DFT results

At the r²SCAN level, Fe<sub>2</sub>Sr<sub>2</sub>OSe<sub>2</sub>F<sub>2</sub> (space group I4/mmm) shows a field gradient Vzz (F) of 0.75 ×10²¹ V/m² and a field gradient's asymmetry (F) of 0.00. At the r²SCAN level, Ga<sub>3</sub>Zn<sub>4</sub>AgSr<sub>2</sub> (space group P-4m2) shows a nearest neighbours (Zn–Ga) of 2.53 Å, a nearest neighbours (Ag–Zn) of 2.60 Å and a nearest neighbours (Sr–Ga) of 3.36 Å. According to r²SCAN+rVV10, PtFr<sub>2</sub>P<sub>2</sub> (space group Cmcm) has an energy above hull of 0.0 meV/atom, a density of 7.15 g/cm³ and a formation energy with spin-orbit coupling of -0.620 eV/atom. According to r²SCAN+rVV10, K<sub>2</sub>Ge<sub>3</sub>As<sub>3</sub> (space group Pnnm) has a volume of 27.0 Å³/atom. In the lab, K2Ge3As3 (Pnnm) shows a volume of 27.01 Å³/atom (100 K, diffraction). According to r²SCAN+rVV10, Ca<sub>3</sub>Sb<sub>4</sub> (space group Cmcm) has a colour CIELAB (L*) of 77, a colour CIELAB (a*) of 0.00, a colour CIELAB (b*) of 0.00 and a colour CIELAB (C*) of 0.00. According to r²SCAN, FeAs<sub>4</sub> (space group C2/c) has a hole mass (at 3° from the normal to the ab plane) of 0.44 m_e, a hole mass (at 3° from a) of 2.0 m_e and a hole mass (along b) of 4.8 m_e. At the r²SCAN level, Pr<sub>2</sub>CBr (space group P6<sub>3</sub>/mmc) shows an electrons per atom (filled shells, Pr 5d) of 2.0, a band centre from the Fermi level (filled shells, Pr 5d) of -2.34 eV, an electrons per atom (filled shells, C 2p) of 3.2, a band centre from the Fermi level (filled shells, C 2p) of -1.82 eV, an electrons per atom (filled shells, Br 4p) of 5.3 and a band centre from the Fermi level (filled shells, Br 4p) of -5.88 eV. According to r²SCAN, Ga<sub>3</sub>Pt<sub>4</sub>Y<sub>2</sub>Ge (space group P-4m2) has an interband ε2 (0.5 eV) of 80, an interband ε2 (0.75 eV) of 59, an interband ε2 (1 eV) of 47, an interband ε2 (1.25 eV) of 37, an interband ε2 (1.5 eV) of 23 and an interband ε2 (2 eV) of 17. At the r²SCAN level, IrMn<sub>5</sub>Ti<sub>6</sub> (space group Immm) shows an electrons per atom (filled shells, Ti 3d) of 2.9, a band centre from the Fermi level (filled shells, Ti 3d) of -1.90 eV, an electrons per atom (filled shells, Mn 3d) of 5.9, a band centre from the Fermi level (filled shells, Mn 3d) of -1.77 eV, an electrons per atom (filled shells, Ir 5d) of 8.0 and a band centre from the Fermi level (filled shells, Ir 5d) of -3.70 eV. According to r²SCAN+U, Sr<sub>2</sub>CoB<sub>2</sub>O<sub>6</sub> (space group C2/m) has a bulk over shear modulus of 2.26, a longitudinal sound speed of 6.17 km/s, a transverse sound speed of 3.25 km/s, a mean sound speed of 3.64 km/s, a Debye temperature of 481 K and a minimum lattice thermal conductivity of 1.4 W/(m K). According to r²SCAN, Mn<sub>23</sub>C<sub>6</sub> (space group Fm-3m) has a colour CIELAB (L*) of 79, a colour CIELAB (a*) of -1, a colour CIELAB (b*) of 2 and a colour CIELAB (C*) of 2. At the r²SCAN level, PdCa<sub>2</sub>Ge (space group Amm2) (remark: metallic, and in good metals electrons carry most of the heat) shows an electronic thermal conductivity by Wiedemann Franz at 300 K of 14 W/(m K), a bulk over shear modulus of 3.04, a longitudinal sound speed of 3.95 km/s, a transverse sound speed of 1.89 km/s, a mean sound speed of 2.13 km/s, a Debye temperature of 216 K and a minimum lattice thermal conductivity of 0.50 W/(m K). At the r²SCAN level, RbPdS<sub>2</sub>O<sub>8</sub> (space group P-1) shows an energy above hull of 37 meV/atom, a cohesive energy of 4.13 eV/atom and a density of 3.62 g/cm³. At the r²SCAN level, FeMnCaSi<sub>2</sub> (space group I-4m2) shows a field gradient Vzz (Ca) of -1.12 ×10²¹ V/m², a field gradient's asymmetry (Ca) of 0.38, a quadrupole coupling size (Ca) of 1.10 MHz, a highest NQR line (Ca) of 0.233 MHz, a field gradient Vzz (Mn) of 1.09 ×10²¹ V/m² and a field gradient's asymmetry (Mn) of 0.18. At the r²SCAN+rVV10 level, LaBa<sub>3</sub>Te<sub>4</sub> (space group Cmmm) shows a band centre from the Fermi level (filled shells, Te 5s) of -11.69 eV, an electrons per atom (filled shells, Te 5p) of 5.1 and a band centre from the Fermi level (filled shells, Te 5p) of -3.39 eV. According to r²SCAN, FeRuSi2 (space group P4/mmm) has an interband ε2 (3 eV) of 15 and an interband ε2 (5 eV) of 7.4.